{"formula": "orthorhombic RhCu", "sg": "No. 59", "xc": "DFT (PBE)", "volume [Å³/atom]": 13}
{"formula": "monoclinic ScY2AlO6", "sg": "No. 8", "xc": "MACE-MPA-0 (machine-learned potential)", "volume [Å³/atom]": 14}
{"formula": "D03 Fe3Al", "xc": "MEAM (force field)", "volume [Å³/atom]": 12}
{"formula": "CaBe2As2", "sg": "P-3m1", "xc": "r2SCAN meta-GGA", "volume [Å³/atom]": 18}
{"formula": "trigonal HfSnO4", "sg": "No. 164", "case": "+1% equibiaxial strain in (0001)", "xc": "DFT-LDA", "volume [Å³/atom]": 13}
{"formula": "orthorhombic Ge2Si5C", "sg": "No. 25", "xc": "PET-OMat-S (machine-learned potential)", "volume [Å³/atom]": 18}
{"formula": "wurtzite AlSb", "sg": "No. 186", "case": "-1.5% equibiaxial strain in (0001)", "xc": "DFT (PBEsol)", "volume [Å³/atom]": 29, "expt.": "unstrained AlSb (F-43m): volume = 28.86 Å³/atom (diffraction)"}
{"formula": "tetragonal Pd4Se", "sg": "No. 114", "case": "-1% equibiaxial strain in (001)", "xc": "r2SCAN meta-GGA", "volume [Å³/atom]": 16}
{"formula": "α-Sr3P2O8", "case": "-1% [11-20] uniaxial strain", "xc": "LAK", "volume [Å³/atom]": 13, "expt.": "unstrained Sr3P2O8 (R-3m): volume = 12.76 Å³/atom (300 K, diffraction)"}
{"formula": "orthorhombic Cd2MnO4", "sg": "No. 69", "case": "pressurized to 5 GPa", "xc": "MACE-MPA-0 (machine-learned potential)", "volume [Å³/atom]": 12}
{"formula": "rhombohedral Co2Ag3", "sg": "No. 166", "xc": "MACE-MPA-0 (machine-learned potential)", "volume [Å³/atom]": 15}
{"formula": "cubic ZrO2", "sg": "Fm-3m", "xc": "PW91", "volume [Å³/atom]": 11, "expt.": "volume = 10.99 Å³/atom (diffraction)"}
{"formula": "monoclinic Na2CoSnO4", "sg": "No. 12", "case": "-1% equibiaxial strain in (001)", "xc": "PET-OMat-S (machine-learned potential)", "volume [Å³/atom]": 12}
{"formula": "tetragonal Li6O2ClBr", "sg": "No. 123", "case": "+1% equibiaxial strain in (001)", "xc": "DFT-LDA", "volume [Å³/atom]": 11}
{"formula": "tetragonal KLaTi2O6", "sg": "No. 121", "xc": "SevenNet-0 (machine-learned potential)", "volume [Å³/atom]": 12}
{"formula": "orthorhombic B4N3As", "sg": "No. 25", "case": "+1% equibiaxial strain in (100)", "xc": "MACE-MPA-0 (machine-learned potential)", "volume [Å³/atom]": 8}
{"formula": "tetragonal CeLaCo2Si2", "sg": "No. 99", "xc": "PET-OMat-S (machine-learned potential)", "volume [Å³/atom]": 19}
{"formula": "AgCuMn2As2", "sg": "Pm", "case": "+0.75% uniaxial strain along [100]", "xc": "DFT (PBE)", "volume [Å³/atom]": 16}
{"formula": "benitoite (BaTiSi3O9)", "case": "+0.5% equibiaxial strain in (10-10)", "xc": "rigid-ion Morse (force field)", "volume [Å³/atom]": 14, "expt.": "unstrained BaTiSi3O9 (P-6c2): volume = 13.31 Å³/atom (diffraction)"}
{"formula": "LuTaO4", "sg": "Pnc2", "xc": "MACE-MPA-0 (machine-learned potential)", "volume [Å³/atom]": 13, "expt.": "LuTaO4 (P2/c): volume = 11.92 Å³/atom (diffraction)"}
{"formula": "trigonal Au2ClBr", "sg": "No. 156", "xc": "DFT (PBEsol)", "volume [Å³/atom]": 25}
{"formula": "fcc Ag", "xc": "GFN1-xTB (tight binding)", "volume [Å³/atom]": 19, "expt.": "volume = 17.06 Å³/atom (diffraction)"}
{"formula": "MnFePtPd", "sg": "P4mm", "xc": "DFT (PBE)", "remark": "not the ground state", "volume [Å³/atom]": 15}
{"formula": "monoclinic MgZn2O3", "sg": "No. 8", "xc": "rigid-ion Morse (force field)", "volume [Å³/atom]": 12}
{"formula": "NaLi2CuZrSe4", "sg": "P-42m", "xc": "PET-OMat-S (machine-learned potential)", "volume [Å³/atom]": 27}
{"formula": "α-cristobalite-type CO2", "case": "pressurized to 9 GPa", "xc": "DFT-LDA", "volume [Å³/atom]": 7, "expt.": "CO2 (Pa-3) at ambient pressure: volume = 14.82 Å³/atom (150 K, diffraction)"}
{"formula": "cubic perovskite BaCrO3", "xc": "DFT (PBEsol)", "remark": "not the ground state", "volume [Å³/atom]": 12}
{"formula": "rhombohedral HfCo3", "sg": "No. 166", "xc": "r2SCAN+rVV10", "volume [Å³/atom]": 13}
{"formula": "rhombohedral Ni3Ag3Sn2", "sg": "No. 160", "xc": "DFT (PBE)", "volume [Å³/atom]": 16}
{"formula": "monoclinic InAl5", "sg": "No. 10", "case": "-1.2% [001] uniaxial strain", "xc": "DFT (PBE)", "volume [Å³/atom]": 18}
{"formula": "4H-SiC", "case": "+1.6% equibiaxial strain in (0001)", "xc": "Tersoff (force field)", "volume [Å³/atom]": 10, "expt.": "unstrained SiC (R3m): volume = 10.34 Å³/atom (diffraction)"}
{"formula": "HgSnMgO3", "sg": "Pmm2", "case": "at 12 GPa", "xc": "DFT (PBEsol)", "volume [Å³/atom]": 12}